Calculations on Rh6AgCu (space group C2/m) with SevenNet-0 (machine-learned potential) yield an E_f of 0.18 eV/atom. With AM05, we obtain for Ta2TiWCo8 (space group P-4m2) (remark: doubtful: the result may owe much to the strain of another method's geometry) a near-Fermi-level density of states (DOS, window half-width ≈ 0.4 eV) of 1.551 states/eV per atom, a spin polarisation in the vicinity of the Fermi level of -15.70 % and a highest spin moment of any atom of 0.588 μ_B. Calculations on HfNbMoS6 (space group R3) with DFT (LDA) (remark: not the ground state; doubtful) yield an E_f of -1.19 eV/atom. Calculations on Sc4BSb2 (space group I4/mmm) (-2% biaxial strain in the (100) plane) with N12 yield a volume per atom of 20.1 Å^3/atom. With MVS, we obtain for Np4O4IBr3 (space group I4mm) a total magnetic moment per atom of 1.33 μ_B/atom. With DFT-HSE06, we obtain for UPS (space group P4/nmm) a calculated VBM–CBM gap of 0.00 eV. In experiments on it, the band gap is 0 eV (a metal, no gap). Calculations on HfTi2SSe5 (space group P3m1) with DFT-HSE06 (remark: doubtful) yield a calculated minimum direct band gap of 0.586 eV. Calculations on Sr4As2ClBr (space group P-1) with DFT-HSE06 yield an E_f of -1.76 eV/atom.